DFT results

| formula | space group | case | method | calculated bandgap [eV] | observed |
|---|---|---|---|---|---|
| Pb2SSe | R-3m | - | HSE06@PBE | 0.72 | PbS0.5Se0.5 (alloy, Fm-3m): band gap 0.33 eV (300 K) |
| CaMgPt3O8 | #160 | - | HSE06@PBE | 3.25 | - |
| BaCaTi2O6 | #123 | keeping the BaCaHf2O6 lattice | GGA-PBE | 1.50 | - |
| Sc3InAl2N6 | P3m1 | at 4 GPa | HSEsol | 1.55 | - |
| molybdenum ditelluride | - | 2D sheet, in-plane ε_xx = ε_yy = +1.2% | HSE06 | 1.41 | - |
| HfTiO4 | P4/mmm | on the lattice of HfZrO4 | GGA-PBE | 1.28 | HfTiO4 (orthorhombic, Pbcn): optical gap 3.42 eV (film, annealed, indirect allowed transition, XPS Hf:Ti 0.38:0.62, optical absorption) |
| SrCaHf2O6 | #225 | - | HSE06@PBE | 5.59 | - |
| Pd3As | I-4 | +2% biaxial strain in the (001) plane, other dimensions held | r²SCAN | 0.00 | - |
| ordered Cd0.5Zn0.5Te | #156 | - | HSE06@PBE | 1.46 | - |
| potassium bifluoride | #140 | +1.5% strain applied along the [100] axis | HSE06@PBE | 9.81 | - |
| WSSe | #164 | - | optB88-vdW | 0.86 | WSSe (P3m1): optical gap 1.84 eV (film, 1 layer, photoluminescence band centre) |
| CdSnSb2 | #156 | - | PW91 | 0.00 | - |
| cubic lead zirconate | #221 | - | HSE06@PBE | 3.48 | - |
| ordered Ga0.5Al0.5N | #156 | under biaxial strain of -1% in the (0001) plane | HSE06@PBE | 3.90 | - |
| Ge2Sb2Te5 | Cm | - | mBJ | 0.00 | Ge2Sb2Te5 (amorphous): optical gap 0.7 eV (Tauc gap, r = 2, approximate, Tauc plot) |
| ordered PbS0.5Te0.5 | #166 | - | PBE0 | 1.47 | - |